Computed values

compound, symmetry, system, functional, remark, result, lab value
Mo3Se3S2Te, "Cm, #8", -, rev-vdW-DF2, -, directional harmonic mean hole mass ⟨1/mh*⟩⁻¹ 0.963 m₀, -
CdTe2O5, "C2/c, #15", -, DFT-LDA, doubtful, directional harmonic mean hole mass ⟨1/mh*⟩⁻¹ 2.185 m₀, -
Si2CN4, "Aea2, #41", (010)-plane biaxial strain: -4.5%, r2SCAN meta-GGA, doubtful, directional harmonic mean hole mass ⟨1/mh*⟩⁻¹ 1.784 m₀, -
SnTeS4, P-1, +1% biaxial strain in the (100) plane, r²SCAN+D3(BJ), -, directional harmonic mean hole mass ⟨1/mh*⟩⁻¹ 0.950 m₀; strain energy per atom 0.510 meV/atom; direction-averaged in-plane stress σip (positive for tension) 0.397 GPa, -
B2PAs, R3m, -2.4% biaxial strain in the (10-10) plane, r²SCAN-L, -, directional harmonic mean hole mass ⟨1/mh*⟩⁻¹ 0.253 m₀; strain energy per atom 19.08 meV/atom; direction-averaged in-plane stress σip (positive for tension) -10.22 GPa, -
BaPb2Te3, P-3m1, "+1% biaxial strain in the (0001) plane, other dimensions held", AM05, -, directional harmonic mean hole mass ⟨1/mh*⟩⁻¹ 0.308 m₀; strain energy per atom 1.644 meV/atom; direction-averaged in-plane stress σip (positive for tension) 0.772 GPa, -
C13H9BrN2O2Se, "P2_1/c, #14", -, DFT-LDA, doubtful, directional harmonic mean hole mass ⟨1/mh*⟩⁻¹ 6.018 m₀, -
3R-MoSe2, -, -2% axial strain in the [0001] direction, vdW-DF-cx, -, directional harmonic mean hole mass ⟨1/mh*⟩⁻¹ 0.904 m₀, "MoSe2 (P63/mmc): hole mass = 0.6 m_e (monolayer, 80 K, micro-ARPES)"
Pb4Zr3O10, "I4/mmm, #139", -, GGA-PBEsol, -, directional harmonic mean hole mass ⟨1/mh*⟩⁻¹ 0.579 m₀, -
Al4SiO8, C2/m, -3.6% biaxial strain in the (001) plane, r2SCAN meta-GGA, -, directional harmonic mean hole mass ⟨1/mh*⟩⁻¹ 3.599 m₀; direction-averaged in-plane stress σip (positive for tension) -14.38 GPa, -
Cu3AgCd2Si2Se4Te4, "C2, #5", -, TASK, -, directional harmonic mean hole mass ⟨1/mh*⟩⁻¹ 0.359 m₀, -
C2ClNO, "P-1, #2", 1.5 GPa, N12-SX, doubtful, directional harmonic mean hole mass ⟨1/mh*⟩⁻¹ 3.540 m₀, -
Cs2ThBr6, "Fm-3m, #225", -, HLE16, doubtful, directional harmonic mean hole mass ⟨1/mh*⟩⁻¹ 2.677 m₀, -
ZnInSbTe, "R3m, #160", lattice fixed to that of ZnInAsTe, GGA-PBEsol, -, directional harmonic mean hole mass ⟨1/mh*⟩⁻¹ 0.115 m₀, -
Ge3C4, C2/m, -, r2SCAN meta-GGA, -, directional harmonic mean hole mass ⟨1/mh*⟩⁻¹ 0.294 m₀, -
BaCa3O4, "Cmmm, #65", -, r²SCAN+rVV10, doubtful, directional harmonic mean hole mass ⟨1/mh*⟩⁻¹ 1.035 m₀, -
α-Zn3P2, -, 5 GPa, GGA-PBEsol, doubtful: the gap is so narrow that the bands may be inverted, directional harmonic mean hole mass ⟨1/mh*⟩⁻¹ 0.219 m₀, -
Tl5Br4I, "C2/m, #12", (001)-plane biaxial strain: +3%, GGA-PBEsol, -, directional harmonic mean hole mass ⟨1/mh*⟩⁻¹ 0.368 m₀; strain energy per atom 4.603 meV/atom; direction-averaged in-plane stress σip (positive for tension) 0.683 GPa, -
Cd3Zn3S4Se2, C2/m, on the lattice of Cd3Sn3S4Se2, GGA-PBEsol, doubtful: the gap is so narrow that the bands may be inverted, directional harmonic mean hole mass ⟨1/mh*⟩⁻¹ 0.733 m₀, -
Mg2Pb3S3Se2, Imm2, +2% biaxial strain in the (001) plane, LAK, -, directional harmonic mean hole mass ⟨1/mh*⟩⁻¹ 0.309 m₀, -
C6H2Br2N2O, "P2_12_12_1, #19", 1 GPa, r²SCAN+D3(BJ), doubtful: two programs disagree under rVV10, directional harmonic mean hole mass ⟨1/mh*⟩⁻¹ 5.366 m₀, -
PbMg2Se2Te, "Immm, #71", +1.5% axial strain in the [001] direction, GGA-PBEsol, -, directional harmonic mean hole mass ⟨1/mh*⟩⁻¹ 0.132 m₀; strain energy per atom 1.422 meV/atom; applied uniaxial stress (σ > 0 for tension) 1.212 GPa, -
Sr2CrNbO6, "C2/m, #12", FM spin arrangement, GGA-PBEsol, doubtful, directional harmonic mean hole mass ⟨1/mh*⟩⁻¹ 3.088 m₀, -
C17H15NO4, "P1, #1", -, DFT-LDA, doubtful, directional harmonic mean hole mass ⟨1/mh*⟩⁻¹ 6.333 m₀, -
SbCl5, "P2_1/c, #14", -, DFT-LDA, -, directional harmonic mean hole mass ⟨1/mh*⟩⁻¹ 2.336 m₀, -
CH7P7O4, "Pc, #7", -, r²SCAN+D3(BJ), doubtful, directional harmonic mean hole mass ⟨1/mh*⟩⁻¹ 1.505 m₀, -
ramsdellite TiO2, -, -, GFN1-xTB (tight binding), -, directional harmonic mean hole mass ⟨1/mh*⟩⁻¹ 1.148 m₀, "TiO2 (anatase, I41/amd): hole mass = 0.8 m_e"
C4H10N2O4, "P2_12_12_1, #19", -, rVV10, -, directional harmonic mean hole mass ⟨1/mh*⟩⁻¹ 4.814 m₀, -
Sr2Bi2O7, "Imma, #74", -, GGA-PBEsol, doubtful, directional harmonic mean hole mass ⟨1/mh*⟩⁻¹ 1.890 m₀, -
Ga7P4As3, "R3m, #160", -, TASK, -, directional harmonic mean hole mass ⟨1/mh*⟩⁻¹ 0.250 m₀, -
Sr3VN3, "Cmcm, #63", -, vdW-DF2, doubtful, directional harmonic mean hole mass ⟨1/mh*⟩⁻¹ 1.969 m₀, -
NaMgSbCl6, "P312, #149", -, r2SCAN meta-GGA, doubtful, directional harmonic mean hole mass ⟨1/mh*⟩⁻¹ 2.755 m₀, -